First-principles data

Calculations on tetragonal TaW₂ intermetallic (P4₂/mmc, #131) with DFT (r2SCAN) yield a theoretical density of 18.11 g cm⁻³, a cohesive energy per atom of 7.91 eV per atom and a total DOS at the Fermi energy of 0.739 per eV per atom.
Calculations on hexagonal delafossite copper scandium oxide (temperature: 300) with Boltzmann equation in r2SCAN yield a BTE-calculated mean phonon thermal conductivity κ_ph at 300 K using the r²SCAN functional of 23.49 W m⁻¹ K⁻¹, a lowest principal lattice thermal conductivity at 300 K from the phonon Boltzmann equation with r2SCAN force constants of 20.34 W m⁻¹ K⁻¹, a lattice thermal conductivity anisotropy ratio κ_max/κ_min at 300 K (BTE, r2SCAN) of 1.46, a mean ratio of phonon line width to phonon frequency at 300 K (DFT-BTE, r2SCAN) of 1.50 % and a coherence fraction κ_C/(κ_P + κ_C) at 300 K from r2SCAN BTE calculations of 1.00 %.
Calculations on cubic NaH (sodium hydride) (F-43m, #216) with DFT (r2SCAN) yield an incompressibility of 18 GPa. When NaH (Fm-3m) is measured, the bulk modulus is 19.4 GPa (powder, high-pressure X-ray diffraction).
With DFT (r2SCAN), we obtain for the (1 1 0) facet of cubic Ca₆Pb₂ON (Fm-3m, #225) an E_surf of 1.00 J m-2.
With DFT (r2SCAN), we obtain for tetragonal Sr₄La₄Al₅TaSi₂O₂₄ (P-42m, #111) a cell volume per atom of 10.9 Å³ per atom.
Calculations on the (11-22) facet of hexagonal lithium scandium molybdenum oxide (LiScMo₃O₈) (P6₃mc, #186) with r2SCAN+U (remark: may be polar) yield an E_surf of 1.65 J m-2.
With hybrid DFT (HSE06), we obtain for cubic thallium niobium selenide (Tl₃NbSe₄) (I-43m, #217) a calculated electronic band gap of 2.61 eV.
With hybrid DFT (HSE06), we obtain for orthorhombic calcium zinc arsenide (Ca₂ZnAs₂) (Cmc2₁, #36) a formation energy of -1.09 eV per atom.